First-principles data

crystal	space group	case	functional	remark	result	observed
trigonal Na₃Li₃As₂	P3m1, #156	-	PET-MAD-S 1.6 (machine-learned potential)	without LO-TO splitting	ω_max(Γ) 338 cm-1	-
YTaO4	C2/c	-	DFT-HSE06	-	calculated band gap 5.13 eV	YTaO4 (phase not stated): optical gap 5.0 eV (luminescence excitation spectrum)
As	Pm-3m	-	PET-OMAD-S (machine-learned potential)	-	volume 19.6 Å^3/atom	As (R-3m): volume 21.33 Å³/atom (78 K, diffraction)
tetragonal Hf₂SnSiO₈	I4̄m2, #119	-	DFT-PBEsol	doubtful	reciprocal of the direction-averaged inverse hole effective mass 3.810 m0	-
β-NaFeO2-type MgSiN₂	-	-	WC	-	conduction-band effective mass 0.35 m0	-
cubic Hf₃TiN₄	Pm3̄m, #221	uniaxial strain ∥ [111]: +2.4%, transverse dimensions constant	CHGNet 0.3.0 (machine-learned potential)	-	E(ε) − E(0) 5.965 meV per atom; uniaxial stress (tension positive) 7.008 GPa	-
AlLuO3	P3m1	-	DFT-PBEsol	without LO-TO splitting	ω_max(Γ) 747 cm-1	-
rhombohedral Ru₄GeSi₃	R3, #146	ε_biax = -1.5% in the (0001) plane	PET-OMAD-S+D3(BJ) (machine-learned potential)	-	E(ε) − E(0) 7.674 meV per atom; average of the two in-plane principal stresses (tension taken as positive) -6.553 GPa	-
orthorhombic In₆P₅As	C222, #21	-	DFT-PBE	-	bulk elastic modulus 58 GPa	-
WMo3S7Se	P3m1	-1% biaxial strain in the (0001) plane	r2SCAN+rVV10	doubtful	conduction-band effective mass 0.71 m0	-
tetragonal Fe₂Pt	I4/mmm, #139	-	MACE-MPA-0 (machine-learned potential)	-	volume 13.4 Å^3/atom	-
hexagonal SrTiO₃	P6₃/mmc, #194	+3.6% (0001) biaxial strain, out-of-plane dimension fixed	PBE0	-	calculated band gap 3.94 eV	unstrained SrTiO3 (perovskite): band gap 3.2 eV (approximate value)